DFT results

GFN1-xTB (tight binding) predicts that fluorite-type CoSi₂ has a bulk modulus of 173 GPa. When CoSi2 (Fm-3m) is measured, the bulk modulus is 158 GPa (298 K, 660 A film on Si(100), from fitted C11 and C12, Brillouin scattering).

r²SCAN predicts that CaAgAs (space group P-62m) has a bulk modulus of 67 GPa.

MACE-MPA-0 (machine-learned potential) predicts that B₅N₄P (space group I4̄m2, no. 119) (remark: doubtful: it relaxed to a cell whose proportions differ from the given one's by over 8%) has a bulk modulus of 324 GPa.

GGA-PBEsol predicts that Mn₃Se₄ (space group Fd3̄m, no. 227) has a bulk modulus of 52 GPa.

SevenNet-l3i5 (machine-learned potential) gives CoNi5Te8 (space group F-43m) a bulk modulus of 90 GPa.

MACE-MPA-0 (machine-learned potential) gives Ta₄CoCu₃Al₄ (space group Amm2, no. 38) a bulk modulus of 186 GPa.

GGA-PBEsol predicts that Ba₂TiO₃H (space group Immm, no. 71) has a bulk modulus of 98 GPa.

SevenNet-0 (machine-learned potential) predicts that IrCu₇ (space group P6̄m2, no. 187) has a bulk modulus of 126 GPa.

GGA-PBEsol predicts that IrPt (space group I4₁/amd, no. 141) has a bulk modulus of 340 GPa. When Ir0.5Pt0.5 (fcc solid solution, Fm-3m) is measured, the bulk modulus is 321 GPa (300 K, synchrotron XRD in diamond anvil cell).

PET-OMAD-S (machine-learned potential) predicts that Ag₂TiSSe₂ (space group Cmc2₁, no. 36) has a bulk modulus of 39 GPa.

GGA-PBEsol predicts that V₂RhPt (space group P4/mmm, no. 123) has a bulk modulus of 265 GPa.

GGA-PBEsol predicts that Ti2PtNiGe2 (space group R3m) has a bulk modulus of 162 GPa.

GGA-PBEsol gives LuTlSe₂ (space group R3̄m, no. 166) a bulk modulus of 47 GPa.

GGA-PBEsol predicts that ZnSn₂Se₃ (space group I4/mmm, no. 139) has a bulk modulus of 49 GPa.

GGA-PBEsol gives β-Co a bulk modulus of 243 GPa. Experiment gives it a bulk modulus of 182 GPa (300 K).

vdW-DF3-opt2 gives BiSeBr (space group P6₃mc, no. 186) a bulk modulus of 24 GPa.

PET-OMAD-S (machine-learned potential) gives Sn2Ge2SeTe3 (space group I4/mmm) a bulk modulus of 50 GPa.

rVV10 gives NbWS₃Se (space group P3m1, no. 156) a bulk modulus of 55 GPa.

CHGNet 0.3.0 (machine-learned potential) gives Ti2MnF9 (space group P-3m1) a bulk modulus of 78 GPa.

GGA-PBEsol predicts that Hf3B2 (space group P4/mbm) has a bulk modulus of 172 GPa.

SevenNet-l3i5 (machine-learned potential) gives Sr2HfBiO6 (space group R3) a bulk modulus of 123 GPa.

r²SCAN gives NbNi₂Al (space group P4/mmm, no. 123) a bulk modulus of 192 GPa.

MACE-MPA-0 (machine-learned potential) gives BeIn₅O₈ (space group F4̄3m, no. 216) a bulk modulus of 115 GPa.

MACE-MPA-0+D3(BJ) (machine-learned potential) predicts that C₂H₈Cl₂N₄Se₂Zn (space group P1̄, no. 2) has a bulk modulus of 14 GPa.

r²SCAN gives Mg₂AgAlSe₄ (space group I4̄2m, no. 121) a bulk modulus of 54 GPa.

Stillinger-Weber (force field) gives ordered Cd₀.₆Hg₀.₄Te (space group Imm2, no. 44) a bulk modulus of 42 GPa.

HSE predicts that ZrB (space group Pnma, no. 62) has a bulk modulus of 190 GPa.

r2SCAN+D3(BJ) predicts that ordered NbS₀.₅Se₁.₅ (space group P3m1, no. 156) has a bulk modulus of 49 GPa.

HSE predicts that NaCl-type HgS has a bulk modulus of 79 GPa. In the lab, HgS (cinnabar) shows a bulk modulus of 19.4 GPa (isothermal, powder XRD).

GGA-PBEsol gives ScCo₂TaO₆ (space group R3, no. 146) (remark: doubtful: the cells may be in different spin or electronic states, so their differences needn't come from the stated change) a bulk modulus of 188 GPa.

WC gives CaIn2As (space group P4/mmm) a bulk modulus of 45 GPa.

PET-OMat-S (machine-learned potential) predicts that Ta₄V₂Ge₅ (space group Ibam, no. 72) has a bulk modulus of 177 GPa.